{"compound": "Al1 Ba1 In1 Te4", "space_group": "P4/nbm", "method": "TM", "calculated band gap [eV]": 1.19}
{"compound": "Ni3 Sn1", "space_group": "I4/mmm", "method": "HISS", "calculated band gap [eV]": 0.00, "lab value": "Ni3 Sn1 (P63/mmc): band gap 0 eV (a metal, no gap)"}
{"compound": "PdNi2InSb", "space_group": "P3m1", "system": "at 10 GPa", "method": "HSE12", "calculated band gap [eV]": 0.00}
{"compound": "Ti3Te", "space_group": "Pm-3m", "method": "r2SCAN meta-GGA", "calculated band gap [eV]": 0.00}
{"compound": "Cu1 Te2 Tl1", "space_group": "I-42d", "method": "DFT-LDA", "calculated band gap [eV]": 0.00, "lab value": "Cu1 Te2 Tl1 (phase not stated): band gap 0.9 eV"}
{"compound": "Al1 O6 Pb1 Sr1 Ta1", "space_group": "F-43m", "method": "MS2", "calculated band gap [eV]": 3.52}
{"compound": "Ga1 Pd1 Pt1 Ti1", "space_group": "F-43m", "method": "HSE06 hybrid DFT", "calculated band gap [eV]": 0.00}
{"compound": "ordered Sc₀.₂₅Ga₀.₂₅Al₀.₅N", "space_group": "Cm", "system": "-1% [001] uniaxial strain", "method": "DD-RSH-CAM", "calculated band gap [eV]": 4.87}
{"compound": "ordered Ga₀.₂₅Al₀.₇₅N", "space_group": "Amm2", "system": "+1% [100] uniaxial strain", "method": "GW (G₀W₀@HSE06)", "calculated band gap [eV]": 4.93, "lab value": "Ga0.25Al0.75N (alloy, P63mc): band gap 5.2 eV (film, doped, 295 K, photoluminescence)"}
{"compound": "ordered LiIn₀.₅Al₀.₅Se₂", "space_group": "I-4", "method": "HSE06 hybrid DFT", "calculated band gap [eV]": 3.20}
{"compound": "Br1 Ga1 O4 Sb2", "space_group": "P4/mmm", "system": "keeping the InSb₂O₄Br lattice", "method": "M11", "calculated band gap [eV]": 6.64}
{"compound": "SnZnSe2", "space_group": "P63mc", "method": "evGW@r2SCAN", "calculated band gap [eV]": 0.91}